CuTaO3 in C2/m / Boltzmann equation in r2SCAN / proportion of κ_L due to wave-like phonon tunnelling at 300 K (Boltzmann equation, r2SCAN): 9.92 % / highest-to-lowest directional ratio of lattice thermal conductivity κ_l at 300 K obtained by solving the BTE with r2SCAN force constants: 2.80 / worst-direction phonon thermal conductivity k_ph at 300 K (Boltzmann transport, r2SCAN): 1.80 W/mK / mean relative phonon linewidth at 300 K (BTE, r2SCAN): 3.07 % / orientationally averaged κ_lat at 300 K from r2SCAN: 3.14 W/mK
Ga2Cu2Te3Se in No. 5 / Boltzmann equation in r2SCAN / proportion of κ_L due to wave-like phonon tunnelling at 300 K (Boltzmann equation, r2SCAN): 0.93 % / highest-to-lowest directional ratio of lattice thermal conductivity κ_l at 300 K obtained by solving the BTE with r2SCAN force constants: 1.07 / worst-direction phonon thermal conductivity k_ph at 300 K (Boltzmann transport, r2SCAN): 8.70 W/mK / mean relative phonon linewidth at 300 K (BTE, r2SCAN): 1.30 % / orientation-averaged phonon thermal conductivity at 300 K from r²SCAN Boltzmann transport calculations: 8.94 W/mK
scheelite-type VLuO4 in No. 88 / Boltzmann equation in r2SCAN / proportion of κ_L due to wave-like phonon tunnelling at 300 K (Boltzmann equation, r2SCAN): 6.00 % / highest-to-lowest directional ratio of lattice thermal conductivity κ_l at 300 K obtained by solving the BTE with r2SCAN force constants: 1.24 / r2SCAN phonon thermal conductivity κ_ph in the direction of poorest heat conduction at 300 K: 5.42 W/mK / mean relative phonon linewidth at 300 K (BTE, r2SCAN): 1.80 % / orientation-averaged phonon thermal conductivity at 300 K from r²SCAN Boltzmann transport calculations: 6.29 W/mK; vs measured: VLuO4 (zircon type, I41/amd): thermal conductivity = 9.77 W/(m K) (along c)
chalcopyrite LiGaTe2 in I-42d / Boltzmann equation in r2SCAN / proportion of κ_L due to wave-like phonon tunnelling at 300 K (Boltzmann equation, r2SCAN): 1.29 % / highest-to-lowest directional ratio of lattice thermal conductivity κ_l at 300 K obtained by solving the BTE with r2SCAN force constants: 1.41 / worst-direction phonon thermal conductivity k_ph at 300 K (Boltzmann transport, r2SCAN): 5.77 W/mK / mean relative phonon linewidth at 300 K (BTE, r2SCAN): 1.06 % / orientationally averaged κ_lat at 300 K from r2SCAN: 6.56 W/mK
BaGe3O4 in No. 190 / Boltzmann equation in r2SCAN / proportion of κ_L due to wave-like phonon tunnelling at 300 K (Boltzmann equation, r2SCAN): 4.18 % / highest-to-lowest directional ratio of lattice thermal conductivity κ_l at 300 K obtained by solving the BTE with r2SCAN force constants: 4.61 / r2SCAN phonon thermal conductivity κ_ph in the direction of poorest heat conduction at 300 K: 2.82 W/mK / mean relative phonon linewidth at 300 K (BTE, r2SCAN): 2.43 % / orientation-averaged phonon thermal conductivity at 300 K from r²SCAN Boltzmann transport calculations: 6.21 W/mK
CsSi3As3 in No. 55 / Boltzmann equation in r2SCAN / proportion of κ_L due to wave-like phonon tunnelling at 300 K (Boltzmann equation, r2SCAN): 4.30 % / mean relative phonon linewidth at 300 K (BTE, r2SCAN): 1.49 % / orientationally averaged κ_lat at 300 K from r2SCAN: 2.3 W/mK
NbMnCu6Se8 in No. 216 / Boltzmann equation in r2SCAN / proportion of κ_L due to wave-like phonon tunnelling at 300 K (Boltzmann equation, r2SCAN): 2.43 % / mode-averaged phonon linewidth normalized by frequency at 300 K with the r2SCAN meta-GGA: 2.5 %
Ca2Ge3O8 in No. 12 / Boltzmann equation in r2SCAN / proportion of κ_L due to wave-like phonon tunnelling at 300 K (Boltzmann equation, r2SCAN): 6.37 % / highest-to-lowest directional ratio of lattice thermal conductivity κ_l at 300 K obtained by solving the BTE with r2SCAN force constants: 1.67 / worst-direction phonon thermal conductivity k_ph at 300 K (Boltzmann transport, r2SCAN): 6.07 W/mK / mode-averaged phonon linewidth normalized by frequency at 300 K with the r2SCAN meta-GGA: 2.5 % / orientationally averaged κ_lat at 300 K from r2SCAN: 7.63 W/mK
Pt3SrO6 in No. 65 / Boltzmann equation in r2SCAN / proportion of κ_L due to wave-like phonon tunnelling at 300 K (Boltzmann equation, r2SCAN): 0.34 % / κ_ph anisotropy (most conductive over least conductive direction) at T = 300 K in r2SCAN: 1.29 / r2SCAN phonon thermal conductivity κ_ph in the direction of poorest heat conduction at 300 K: 33.95 W/mK / mode-averaged phonon linewidth normalized by frequency at 300 K with the r2SCAN meta-GGA: 0.5 % / orientation-averaged phonon thermal conductivity at 300 K from r²SCAN Boltzmann transport calculations: 38.51 W/mK
CuAu-I ordered In0.5Ga0.5As / Boltzmann equation in r2SCAN+rVV10 / proportion of κ_L due to wave-like phonon tunnelling at 300 K (Boltzmann equation, r2SCAN): 0.25 % / highest-to-lowest directional ratio of lattice thermal conductivity κ_l at 300 K obtained by solving the BTE with r2SCAN force constants: 1.14 / worst-direction phonon thermal conductivity k_ph at 300 K (Boltzmann transport, r2SCAN): 19.13 W/mK / mean relative phonon linewidth at 300 K (BTE, r2SCAN): 0.83 % / orientation-averaged phonon thermal conductivity at 300 K from r²SCAN Boltzmann transport calculations: 20.91 W/mK; vs measured: In0.5Ga0.5As (alloy, F-43m): thermal conductivity = 0.05 W/(cm K) (polycrystal, lattice part, minimum of the alloy series)
GaZn2CuTe4 in No. 121 / Boltzmann equation in r2SCAN / proportion of κ_L due to wave-like phonon tunnelling at 300 K (Boltzmann equation, r2SCAN): 1.00 % / highest-to-lowest directional ratio of lattice thermal conductivity κ_l at 300 K obtained by solving the BTE with r2SCAN force constants: 1.02 / worst-direction phonon thermal conductivity k_ph at 300 K (Boltzmann transport, r2SCAN): 12.05 W/mK / mean relative phonon linewidth at 300 K (BTE, r2SCAN): 1.00 % / orientationally averaged κ_lat at 300 K from r2SCAN: 12.18 W/mK
NbI2Cl2 in No. 71 / Boltzmann equation in r2SCAN+rVV10 / proportion of κ_L due to wave-like phonon tunnelling at 300 K (Boltzmann equation, r2SCAN): 3.64 % / highest-to-lowest directional ratio of lattice thermal conductivity κ_l at 300 K obtained by solving the BTE with r2SCAN force constants: 4.95 / worst-direction phonon thermal conductivity k_ph at 300 K (Boltzmann transport, r2SCAN): 0.84 W/mK / mean relative phonon linewidth at 300 K (BTE, r2SCAN): 1.91 % / orientation-averaged phonon thermal conductivity at 300 K from r²SCAN Boltzmann transport calculations: 1.98 W/mK
Zn2Si2AsP3 in No. 5 / Boltzmann equation in r2SCAN / proportion of κ_L due to wave-like phonon tunnelling at 300 K (Boltzmann equation, r2SCAN): 0.35 % / highest-to-lowest directional ratio of lattice thermal conductivity κ_l at 300 K obtained by solving the BTE with r2SCAN force constants: 1.20 / worst-direction phonon thermal conductivity k_ph at 300 K (Boltzmann transport, r2SCAN): 20.80 W/mK / mean relative phonon linewidth at 300 K (BTE, r2SCAN): 0.71 % / orientationally averaged κ_lat at 300 K from r2SCAN: 23.1 W/mK
ferroelectric TaLiO3 / Boltzmann equation in r2SCAN / proportion of κ_L due to wave-like phonon tunnelling at 300 K (Boltzmann equation, r2SCAN): 6.00 % / highest-to-lowest directional ratio of lattice thermal conductivity κ_l at 300 K obtained by solving the BTE with r2SCAN force constants: 1.39 / worst-direction phonon thermal conductivity k_ph at 300 K (Boltzmann transport, r2SCAN): 5.93 W/mK / mean relative phonon linewidth at 300 K (BTE, r2SCAN): 2.60 % / orientationally averaged κ_lat at 300 K from r2SCAN: 6.7 W/mK; vs measured: thermal conductivity = 4.2 W/(m K) (single crystal)
BiSb3Te6 in R3m / Boltzmann equation in r2SCAN+rVV10 (remark: relaxed again to a volume 8% larger than its try's) / proportion of κ_L due to wave-like phonon tunnelling at 300 K (Boltzmann equation, r2SCAN): 15.48 % / mean relative phonon linewidth at 300 K (BTE, r2SCAN): 3.28 % / orientation-averaged phonon thermal conductivity at 300 K from r²SCAN Boltzmann transport calculations: 1.25 W/mK; vs measured: Bi0.5Sb1.5Te3 (alloy, R-3m): thermal conductivity = 1 W/(m K) (300 K, less the electrons' part)
orthorhombic InLaO3 in No. 62 / Boltzmann equation in r2SCAN / proportion of κ_L due to wave-like phonon tunnelling at 300 K (Boltzmann equation, r2SCAN): 12.31 % / highest-to-lowest directional ratio of lattice thermal conductivity κ_l at 300 K obtained by solving the BTE with r2SCAN force constants: 1.02 / worst-direction phonon thermal conductivity k_ph at 300 K (Boltzmann transport, r2SCAN): 3.87 W/mK / mean relative phonon linewidth at 300 K (BTE, r2SCAN): 3.36 % / orientation-averaged phonon thermal conductivity at 300 K from r²SCAN Boltzmann transport calculations: 3.91 W/mK / isotropically averaged lattice contribution to the thermal conductivity for a crystallite size of 20 nm at 300 K (DFT, r2SCAN): 1.98 W/mK
GaZnAgSe3 in No. 8 / Boltzmann equation in r2SCAN / proportion of κ_L due to wave-like phonon tunnelling at 300 K (Boltzmann equation, r2SCAN): 4.54 % / highest-to-lowest directional ratio of lattice thermal conductivity κ_l at 300 K obtained by solving the BTE with r2SCAN force constants: 1.43 / worst-direction phonon thermal conductivity k_ph at 300 K (Boltzmann transport, r2SCAN): 1.88 W/mK / mean relative phonon linewidth at 300 K (BTE, r2SCAN): 3.09 % / orientation-averaged phonon thermal conductivity at 300 K from r²SCAN Boltzmann transport calculations: 2.17 W/mK
Ga2MgN2 in No. 166 / Boltzmann equation in r2SCAN / proportion of κ_L due to wave-like phonon tunnelling at 300 K (Boltzmann equation, r2SCAN): 0.72 % / highest-to-lowest directional ratio of lattice thermal conductivity κ_l at 300 K obtained by solving the BTE with r2SCAN force constants: 1.00 / worst-direction phonon thermal conductivity k_ph at 300 K (Boltzmann transport, r2SCAN): 22.98 W/mK / mean relative phonon linewidth at 300 K (BTE, r2SCAN): 1.38 % / orientation-averaged phonon thermal conductivity at 300 K from r²SCAN Boltzmann transport calculations: 23.02 W/mK
MoMg3N4 in No. 31 / Boltzmann equation in r2SCAN / proportion of κ_L due to wave-like phonon tunnelling at 300 K (Boltzmann equation, r2SCAN): 0.69 % / highest-to-lowest directional ratio of lattice thermal conductivity κ_l at 300 K obtained by solving the BTE with r2SCAN force constants: 1.28 / worst-direction phonon thermal conductivity k_ph at 300 K (Boltzmann transport, r2SCAN): 33.60 W/mK / mean relative phonon linewidth at 300 K (BTE, r2SCAN): 0.66 % / orientationally averaged κ_lat at 300 K from r2SCAN: 39.18 W/mK
MoLi3O4 in No. 59 / Boltzmann equation in r2SCAN / proportion of κ_L due to wave-like phonon tunnelling at 300 K (Boltzmann equation, r2SCAN): 4.34 % / mean relative phonon linewidth at 300 K (BTE, r2SCAN): 1.91 %
Sr3Al2N4 in Pnna / Boltzmann equation in r2SCAN / proportion of κ_L due to wave-like phonon tunnelling at 300 K (Boltzmann equation, r2SCAN): 14.90 % / highest-to-lowest directional ratio of lattice thermal conductivity κ_l at 300 K obtained by solving the BTE with r2SCAN force constants: 2.22 / worst-direction phonon thermal conductivity k_ph at 300 K (Boltzmann transport, r2SCAN): 2.63 W/mK / mean relative phonon linewidth at 300 K (BTE, r2SCAN): 1.80 % / orientation-averaged phonon thermal conductivity at 300 K from r²SCAN Boltzmann transport calculations: 3.74 W/mK / isotropically averaged lattice contribution to the thermal conductivity for a crystallite size of 20 nm at 300 K (DFT, r2SCAN): 2.31 W/mK
perovskite ErLaO3 / Boltzmann equation in r2SCAN / proportion of κ_L due to wave-like phonon tunnelling at 300 K (Boltzmann equation, r2SCAN): 22.45 % / highest-to-lowest directional ratio of lattice thermal conductivity κ_l at 300 K obtained by solving the BTE with r2SCAN force constants: 1.07 / r2SCAN phonon thermal conductivity κ_ph in the direction of poorest heat conduction at 300 K: 2.14 W/mK / mean relative phonon linewidth at 300 K (BTE, r2SCAN): 5.31 % / orientation-averaged phonon thermal conductivity at 300 K from r²SCAN Boltzmann transport calculations: 2.20 W/mK
CsTeSe3 in No. 14 / Boltzmann equation in r2SCAN+rVV10 / proportion of κ_L due to wave-like phonon tunnelling at 300 K (Boltzmann equation, r2SCAN): 22.41 % / highest-to-lowest directional ratio of lattice thermal conductivity κ_l at 300 K obtained by solving the BTE with r2SCAN force constants: 1.55 / worst-direction phonon thermal conductivity k_ph at 300 K (Boltzmann transport, r2SCAN): 0.42 W/mK / mean relative phonon linewidth at 300 K (BTE, r2SCAN): 3.85 % / average κ_lat (r2SCAN+vdW, 300 K): 0.544 W/mK
Mg3Ga2Se6 in R3 / Boltzmann equation in r2SCAN / proportion of κ_L due to wave-like phonon tunnelling at 300 K (Boltzmann equation, r2SCAN): 2.25 % / highest-to-lowest directional ratio of lattice thermal conductivity κ_l at 300 K obtained by solving the BTE with r2SCAN force constants: 1.06 / worst-direction phonon thermal conductivity k_ph at 300 K (Boltzmann transport, r2SCAN): 4.38 W/mK / mode-averaged phonon linewidth normalized by frequency at 300 K with the r2SCAN meta-GGA: 1.3 % / orientationally averaged κ_lat at 300 K from r2SCAN: 4.47 W/mK